Simulation summary

Calculations on the (101̄3) facet of hexagonal CaZrAu₂Ga₂ [P6̄m2] with r2SCAN yield an E_surf of 1.2 J/m^2.
With PBEsol, we obtain for 211 MAX phase vanadium aluminum carbide a rigidity modulus of 142 GPa and a modulus of elasticity of 338 GPa. When V2AlC (P63/mmc) is measured, the shear modulus is 116 GPa and the Young's modulus is 277 GPa (polycrystal, ultrasonic speeds of sound).
Calculations on triclinic Be₁₆Ge₈Si₈P₃₁N [P1] with r2SCANh yield a calculated energy gap of 1.6 eV.
With DD-r2SCANH with spin-orbit coupling, we obtain for LaMgAl3O7 [Cmm2] a calculated energy gap of 7.2 eV.
Calculations on rhombohedral In₃Te₄ [R3̄m] with the RPA on formation and cohesion (on r2SCAN's orbitals) (remark: from fcc In) yield a RPA-calculated E_form of -0.36 eV atom⁻¹.
With r2SCAN, we obtain for the (010) surface of Ba2Nb2O7 [Cmcm] an IP of 7.2 eV.
Calculations on orthorhombic CsNbN₂ [Pbca] with r2SCAN yield a formation enthalpy of -1.0 eV atom⁻¹.
With HSE06, we obtain for tetragonal Pb₂BrClF₂ [P4/nmm] a calculated Eg (direct) of 3.79 eV and a calculated band gap with SOC of 3.42 eV.